Formula  Symmetry  Case  experimental value  Method  Remark  Result
Y₃Cu₂PdIn₃  P6̄2m, hexagonal  -  -  PET-MAD-S 1.6 (machine-learned potential)  doubtful: it relaxed to a cell whose proportions differ from the given one's by over 8%  volume per atom 21.4 Å^3/atom
PbSiGe₄  Cc, monoclinic  -  -  DFT-PBEsol  -  bulk modulus B 60 GPa
TiSiC₂  R3m, rhombohedral  biaxial ε_∥ = +2%, (0001) plane  -  DFT-r2SCAN  without LO-TO splitting  highest-frequency Γ mode without LO–TO splitting 812 cm-1
hexagonal perovskite CsMgCl₃  -  -  -  DFT-PBEsol  without LO-TO splitting  highest-frequency Γ mode without LO–TO splitting 382 cm-1
CoSi₂N₂S₂  C2/m, monoclinic  at 2 gigapascals  -  DFT-HSE06  -  net magnetization 0.14 μ_B/atom
Al₄P₃As  P4̄m2, tetragonal  -  -  GFN1-xTB (tight binding)  -  C44 46.31 GPa; Hill-averaged Poisson ratio 0.282; calculated Vickers hardness (empirical relation) 5.355 GPa; longitudinal wave velocity of the polycrystalline aggregate 6.617 km/s; transverse elastic wave velocity in the polycrystal 3.647 km/s; Debye temperature derived from elastic moduli 435.4 K
MnAu₅  P6̄2m, hexagonal  -  -  DFT-r2SCAN  -  heat of formation -0.14 eV atom⁻¹
Ge4C  C2/m  -  -  DFT-r2SCAN  -  average DOS within approximately ±0.2 eV of the Fermi level 0.047 states/eV per atom
MgYAlSn₂  P3m1, trigonal  -  -  DFT-r2SCAN  -  computed bandgap 0.00 eV
ZnScGaSe₃Te  P1, triclinic  -  -  DFT-HSE06  -  computed bandgap 2.51 eV
Ga2Al3N3P2  R3m  at 7.5 GPa  -  DFT-PBEsol  -  volume per atom 13.4 Å^3/atom
BaLaCuS₂Se  Cmcm, orthorhombic  -  -  vdW-DF2  -  m_e* 0.89 m_0
HgIn₄As₄Se  R3m, rhombohedral  -  -  HISS  -  m_e* 0.04 m_0
Cs₃La₃TeS₅  Cm, monoclinic  -  -  vdW-DF  -  computed bandgap 2.50 eV
K₄IBrCl₂F₄  Amm2, orthorhombic  -  -  LAK  doubtful: it includes the strain energy of another functional's geometry  excess enthalpy over a mechanical mixture of I4mm K₂BrClF₂ and I4mm K₂IClF₂ -1.444 meV/atom
RhAu₂Zn₃  P4/mmm, tetragonal  -  -  DFT-HSE06  -  volume per atom 15.1 Å^3/atom
Ba₂Sr₂ZnAu  P4̄m2, tetragonal  -  -  WC  -  heat of formation -0.10 eV atom⁻¹
spinel Zr₃N₄  -  -  -  PET-OMat-S+D3(BJ) (machine-learned potential)  -  average lattice thermal conductivity at 300 K 9.653 W m-1 K-1; Tr(κ_L)/3 at 300 K with zero isotopic mass variance 9.771 W m-1 K-1
Be2Cd2SeTe3  Amm2  -  -  MS-B86bl  -  volume per atom 27.2 Å^3/atom
LaCuOS  P4/nmm, tetragonal  -  volume 17.00 Å³/atom (diffraction)  PET-OMAD-S (machine-learned potential)  -  volume per atom 16.3 Å^3/atom
Ge5Si3  Pm  +1.2% biaxial strain in the (001) plane  -  r2SCAN+rVV10  -  volume per atom 21.9 Å^3/atom
Sn₅S₃Se₂  C2/m, monoclinic  -  -  PET-OMAD-S (machine-learned potential)  -  modulus of rigidity (Hill average) 23.07 GPa; E_VRH 60.65 GPa; Hill-averaged Poisson ratio 0.315; longitudinal wave velocity of the polycrystalline aggregate 3.865 km/s; transverse elastic wave velocity in the polycrystal 2.010 km/s; Debye temperature derived from elastic moduli 230.1 K
Rb₂NaZnF₆  I4/mmm, tetragonal  at the lattice parameters of K₂NaZnF₆  -  DFT-r2SCAN  -  computed bandgap 0.00 eV
Mg₃PtZn₂  P4/mmm, tetragonal  -  -  DFT-PBEsol  -  isotropically averaged Drude plasma energy 7.011 eV; in-plane Drude plasma frequency 7.503 eV; Drude ħω_p (c-axis component) 5.904 eV; orientation-averaged ρλ product 10.90 10⁻¹⁶ Ω m²; basal-plane ρλ 9.788 10⁻¹⁶ Ω m²; bulk resistivity × MFP, c direction 14.12 10⁻¹⁶ Ω m²